Simulation summary

Q: What does GGA-PBE give for AgCu3Ni2Sn2 (#6)?
A: The computed VBM–CBM gap is 0.0 eV.

Q: What does GGA-PBE give for Ge2InMnSr2 (#62)?
A: The lattice parameter a is 7.083 Å, the length of lattice vector b is 4.692 Å and the unit-cell parameter c is 18.29 Å.

Task: estimate the GGA-PBE result for a two-dimensional (2D) nanosheet of Bi3SbTe6 (-1.2% uniaxial strain along the shortest lattice vector).
Answer: transverse in-plane strain ε_trans 0.296 %

Task: estimate the GGA-PBEsol result for C2SiW (#156).
Answer: bulk modulus B_0 240 GPa

Q: What does GGA-PBE give for beta-N4Si3 (#176) (+1.6% uniaxial deformation along [0001])?
A: The orientationally averaged effective hole mass (harmonic average) is 1.006 m_0, the energy relative to the unstrained structure is 3.990 meV per atom and the uniaxial stress (tension positive) is 7.482 GPa.

Q: What does GGA-PBE give for Si4TaTi2V (#25) ((001) plane strained biaxially by +0.5%)?
A: The near-Fermi-level density of states (DOS, window half-width ≈ 0.2 eV) is 0.520 states/eV per atom.

Task: estimate the GGA-PBE result for Co8NbTaTi2 (#156).
Answer: near-Fermi-level density of states (DOS, window half-width ≈ 0.4 eV) 1.459 states/eV per atom, spin polarisation near the Fermi level -11.89 % and highest spin moment of any atom 0.839 μ_B

Q: What does GGA-PBE give for As5Ta3 (#47)?
A: The atomic volume is 17 Å^3/atom.

Task: estimate the MACE-MPA-0 (machine-learned potential) result for O6Sn2TiZr (#25) (remark: without LO-TO splitting).
Answer: highest-frequency Γ mode without LO–TO splitting 792 cm⁻¹

Task: estimate the GGA-PBE result for CFeO2Sr (#123) (magnetic moments reversed on every other (001) plane).
Answer: magnetization M 0.0 μB per atom

Task: estimate the GGA-PBE result for Ge5N8Si (#82) ((001) plane strained biaxially by -3%).
Answer: lattice parameter a 6.628 Å, unit-cell parameter c 6.993 Å, density 5.442 g/cm³, average nearest-neighbor distance ⟨d_NN⟩ 1.807 Å, minimum first-shell distance around Si 1.759 Å and first-shell Si bond distance (max.) 1.759 Å

Task: estimate the GGA-PBE result for MgGeO2 (Cmc21).
Answer: heat of formation -1.7 eV atom⁻¹

Q: What does GGA-PBEsol give for C3GeSi4 (#6) (+2% biaxial (001) strain at constant perpendicular cell length)?
A: The average nearest-neighbor distance ⟨d_NN⟩ is 1.974 Å, the minimum first-shell distance around Si is 1.872 Å and the first-shell Si bond distance (max.) is 2.309 Å.

Task: estimate the r²SCAN result for Sr2HfPbO6 (P4/mmm).
Answer: computed VBM–CBM gap 1.1 eV

Task: estimate the GW (G₀W₀@LDA) result for HfPtS4 (#10) ((100) plane strained biaxially by +2.4%) (remark: doubtful: the step to a band edge, which was taken from another method's bands, may not hold here).
Answer: computed VBM–CBM gap 1.3 eV

Task: estimate the GFN1-xTB (tight binding) result for Mo3ReS8 (#44) (at p = 1 GPa) (remark: doubtful: it relaxed to a cell whose proportions differ from the given one's by over 8%).
Answer: near-Fermi-level density of states (DOS, window half-width ≈ 0.4 eV) 0.228 states/eV per atom

Task: estimate the r²SCAN result for CHfTiW (#187).
Answer: atomic volume 15 Å^3/atom

Task: estimate the SevenNet-l3i5 (machine-learned potential) result for Hf2O6SnSr (#123).
Answer: single-crystal elastic constant C44 58.30 GPa, Poisson's ratio from the Hill-averaged bulk and shear moduli 0.291, polycrystalline longitudinal elastic wave velocity v_l 5.928 km s⁻¹, v_t (polycrystal) 3.220 km s⁻¹ and elastic Debye temperature θ_D 441.6 K

Task: estimate the GGA-PBE result for cubic Ag2O (#224) (strained +2.4% in shear between [001] and [110]) (remark: without LO-TO splitting).
Answer: highest-frequency Γ mode without LO–TO splitting 519 cm⁻¹
Measurements on unstrained Ag2O (Pn-3m) find a highest zone-centre phonon of 540 cm⁻¹ (powder, 300 K, far-infrared absorption).

Task: estimate the SCAN result for CaO6SrZr2 (#65) (remark: doubtful: it includes the strain energy of another functional's geometry).
Answer: total-energy difference E − E_Amm2 -44.37 meV per atom

Q: What does MACE-MPA-0 (machine-learned potential) give for cubic perovskite AlO3Y?
A: The Hill-averaged shear modulus G_H is 128.1 GPa, the Young's modulus (Voigt–Reuss–Hill average) is 314.0 GPa, the single-crystal elastic constant C11 is 346.3 GPa, the single-crystal elastic constant C12 is 113.6 GPa, the single-crystal elastic constant C44 is 136.5 GPa and the Poisson's ratio from the Hill-averaged bulk and shear moduli is 0.226.

Task: estimate the PBE+SOC result for MoN2Nb (#164).
Answer: near-Fermi-level density of states (DOS, window half-width ≈ 0.2 eV) 0.403 states/eV per atom

Task: estimate the r²SCAN result for Nb2O9Pb3Zr (#123) ((001) plane strained biaxially by -1%).
Answer: (001) out-of-plane strain 0.666 %

Q: What does PET-MAD-S 1.6 (machine-learned potential) give for MoN2W (#194) (remark: without LO-TO splitting)?
A: The highest-frequency Γ mode without LO–TO splitting is 619 cm⁻¹.